According to AFQMC, rhombohedral tetraboron carbide (r2SCAN-optimized structure) (remark: in a supercell of 15 atoms, carried to the infinite crystal by the RPA) has a mean atomic volume of 7.4 Å³ per atom.
As measured, EuKSiS4 (P21) has a volume of 24.64 Å³/atom (170 K, diffraction). At the HSEsol level, monoclinic EuKSiS4 in P21 shows a mean atomic volume of 24.8 Å³ per atom.